GeTiO3 [P4mm] (on the lattice of GeZrO3) was studied in DFT (PBEsol), where its median energy of the optical transitions equals 5.729 eV. Within hybrid DFT (HSE06), SnRaCl₆ [R3̄] is found to have a theoretical band gap of 4.06 eV. Within DFT (r2SCAN), GaIn₂P₂As [Immm] (at 10 gigapascals) is found to have a lattice constant a of 3.668 Å, a lattice constant b of 5.268 Å, a lattice constant c of 11.35 Å, a density of 6.606 g/cm³, a mean distance to the nearest neighbour of 2.584 Å and a shortest distance from In to its first shell of neighbours of 2.649 Å. La2Zr2Se7 [Fd-3m] was studied in SG4, where its theoretical band gap equals 0.89 eV. Cu₃Ag₅ [P2/m] (under biaxial strain of -0.8% in the (001) plane) was studied in PET-OMAD-S (machine-learned potential), where its volume equals 14.6 Å³ per atom. Within DFT (PBEsol), PbSb2O6 [P-31m] is found to have a lowest optical phonon at the zone centre (negative if imaginary) of 75.97 cm⁻¹, a mean electronic relative permittivity of 4.514, a long-wavelength refractive index (mean over directions) of 2.125 and a birefringence (extraordinary less ordinary index) of -0.043. As measured, it has a refractive index of 1.92 (at 589 nm, along c, immersion in Cargille liquids). Ta₂Ba₄O₉ [P6₃/m] (at 4 gigapascals) was studied in DFT (PBEsol), where its volume equals 16.6 Å³ per atom. In the lab, Ta2Ba4O9 (P63/m) at ambient pressure shows a volume of 17.83 Å³/atom (diffraction). ordered Rb₀.₅Li₀.₅HBrCl [C2] (ordered C2 structure with 44% unlike-atom pairs) was studied in PET-MAD-S 1.6 (machine-learned potential) (remark: doubtful: it relaxed to a cell whose proportions differ from the given one's by over 8%), where its energy relative to the C2 order with 67% unlike pairs equals 3.092 meV/atom. Within DFT (PBEsol), yttrium trifluoride (YF₃) [P6₃/mmc] is found to have a volume of 11.4 Å³ per atom. In the lab, YF3 (Pnma) shows a volume of 11.95 Å³/atom (diffraction). Within GW (G0W0@r2SCAN), ordered CdS₀.₂₅Se₀.₅Te₀.₂₅ [Amm2] is found to have a theoretical smallest direct gap of 1.098 eV. CZGS (Cu₂ZnGeS₄) [Ama2] was studied in MACE-MPA-0 (machine-learned potential), where its formation energy equals -0.45 eV per atom. FePd3Pt5 [Imm2] (spins ferromagnetic) was studied in optB86b-vdW, where its magnetic moment equals 0.56 μB per atom. thiocarbamide (CH₄N₂S) [P2₁/c] (at 4 gigapascals) was studied in rVV10 (remark: doubtful), where its electron effective mass equals 1.42 electron masses. Within PET-OMat-S (machine-learned potential), N-Nb2O5 [C2/m] (-3.6% biaxial strain in the (001) plane) is found to have a volume of 14.0 Å³ per atom. As measured, unstrained Nb2O5 (C2/c) has a volume of 11.91 Å³/atom (diffraction). Fe₄GdBaO₇ [I4̄] was studied in DFT (PBEsol), where its theoretical band gap equals 0.00 eV. Pt3Cu2 [R-3m] was studied in HSE12, where its density of states within about 0.2 eV of the Fermi level equals 0.395 states/eV per atom.